DFT results

Calculations on LaCuO2 in #12 with DFT-r2SCAN yield an average volume per atom of 18.1 Å3/atom. As measured, LaCuO2 (R-3m) has a volume of 18.10 Å³/atom (diffraction).

With PET-OMat-S (machine-learned potential), we obtain for Cd3Zn2Se2Te3 in R3m (+1.5% biaxial strain in the (0001) plane) an average volume per atom of 31.6 Å3/atom.